Formula; Symmetry; Case; Theory; Result; expt.
Al1 O1 P1 Zn1; #1; -; r²SCAN+rVV10; enthalpy of formation -1.5 eV per atom; -
Ni1 Se6 Sn1 Y2; #12; -; r²SCAN+rVV10; V/N 25 Å³ per atom; -
Mn2FeO3; Ibam; -; HSE; computed bandgap 2.1 eV; -
Cu3 Fe1 O5 Sr2; #63; -; r²SCAN+U; bulk elastic modulus 67 GPa; -
O4 Re1 Ti1; #109; -; r²SCAN+U; "shear modulus 94 GPa; Young's modulus 250 GPa"; -
Ca2 Cu1 In1; #59; -; r²SCAN; enthalpy of formation -0.3 eV per atom; -
Ag1 Ca1 Si1; #44; -; r²SCAN; V/N 21 Å³ per atom; -
Al1 Mn2 Pt1; #62; -; r²SCAN; net spin moment 0.0 μB per atom; -
Ca1 Mg1 Te2; #166; (101̄4) facet; r²SCAN; surface formation energy 0.3 J m-2; -
Ca1 O4 Ti2; #98; -; r²SCAN; V/N 12 Å³ per atom; Ca1 O4 Ti2 (Cmcm): volume 10.87 Å³/atom (diffraction)
Co4 Pd12 S7; #217; (111) facet; r²SCAN; surface formation energy 0.6 J m-2; -
Cr1 Cu2 Mg2 Na1 O16 V4; #12; -; r²SCAN; V/N 11 Å³ per atom; -
BaLaSbO5; Pna21; -; r²SCAN; enthalpy of formation -2.7 eV per atom; -
Sb2 Se5 Si1; #164; -; r²SCAN+rVV10; V/N 25 Å³ per atom; -
O5 Pb1 Pd2 Ti1; #65; -; r²SCAN; "theoretical density 7.80 g/cm3; cohesive energy 4.95 eV per atom"; -
As3 Co1 Cu1 Mg1 Zn2; #166; -; r²SCAN+rVV10; "site magnetic moment (max.) 1.59 μ_B; spontaneous magnetization 0.00 T; absolute DOS spin polarization at EF 0.00 %; E(lowest non-FM order) − E(FM) -102 meV per magnetic atom"; -